DFT results

At the DFT-r2SCAN level, Ba4Hf3PbO12 (P4/mmm) (remark: without LO-TO splitting) shows an ω_max(Γ) of 738 1/cm.

According to DFT-PBEsol, SrRuP (P4/nmm) (-2.4% biaxial strain in the (001) plane, other dimensions held) (remark: without LO-TO splitting) has an ω_max(Γ) of 383 1/cm.

At the DFT-r2SCAN level, CoLu₂MgO₆ (R3̄, no. 148) (remark: without LO-TO splitting) shows an ω_max(Γ) of 710 1/cm.

According to PET-OMAD-S (machine-learned potential), MoTa₃GeP₃ (Amm2, no. 38) (remark: without LO-TO splitting) has an ω_max(Γ) of 389 1/cm.

According to DFT-HSE06, GaNa₂LuS₄ (I4̄, no. 82) (on the lattice of LuAg2GaS4) (remark: without LO-TO splitting) has an ω_max(Γ) of 380 1/cm.

At the DFT-HSE06 level, K3AuI2 (I4/mmm) (remark: without LO-TO splitting) shows an ω_max(Γ) of 109 1/cm.

According to DFT-r2SCAN, Mg₃PI₃ (Pm, no. 6) (remark: without LO-TO splitting) has an ω_max(Γ) of 409 1/cm.

According to DFT-r2SCAN, Ba2LaNbO6 (R-3) (remark: without LO-TO splitting) has an ω_max(Γ) of 765 1/cm.

At the DFT-r2SCAN level, TlK₂AsI₆ (R3, no. 146) (remark: without LO-TO splitting) shows an ω_max(Γ) of 130 1/cm.

According to PET-OMAD-S (machine-learned potential), SnGe₅Se₅Te (P3m1, no. 156) (at 0.5 GPa) (remark: without LO-TO splitting) has an ω_max(Γ) of 193 1/cm.

According to PET-OMat-S (machine-learned potential), Ti2NbN3 (Immm) (remark: without LO-TO splitting) has an ω_max(Γ) of 549 1/cm.

According to DFT-r2SCAN, Zn₂Pt₂LaCa (P3̄m1, no. 164) (remark: without LO-TO splitting) has an ω_max(Γ) of 201 1/cm.

At the MACE-MPA-0 (machine-learned potential) level, TaAs (I4₁md, no. 109) (+4.5% shear strain between [001] and [110]) (remark: without LO-TO splitting) shows an ω_max(Γ) of 261 1/cm. As measured, unstrained TaAs (non-centrosymmetric body-centred tetragonal, I41md) has a highest zone-centre phonon of 260.9 cm⁻¹ (single crystal, 300 K, polarized Raman scattering).

According to DFT-PBEsol, MgZnGeS4 (I-4) (-2.4% uniaxial strain along [110]) (remark: without LO-TO splitting) has an ω_max(Γ) of 388 1/cm.

According to DFT-PBEsol, GaAgZr₆ (Pm3̄, no. 200) (remark: without LO-TO splitting) has an ω_max(Γ) of 246 1/cm.

According to DFT-r2SCAN, Cd₂YSbO₆ (R3, no. 146) (remark: without LO-TO splitting) has an ω_max(Γ) of 711 1/cm.